First-principles data

Q: What does DFT-PBE give for the point defect P_Se (site 4 of 4) in NbWSe4 (#164) (1 out of 24) (remark: doubtful: it includes the strain energy of another functional's geometry)?
A: The substitution energy E_sub is 1.30 eV.

Q: What does DFT-PBEsol give for rhodium dioxide (RhO2) (#136)?
A: The formation enthalpy is -0.89 eV atom⁻¹.
Experimentally, RhO2 (P42/mnm) has a formation enthalpy of -245 kJ/mol (extrapolated from measurements at 850 to 1,050 K, at 298 K, from a solid-state electrochemical cell's emf).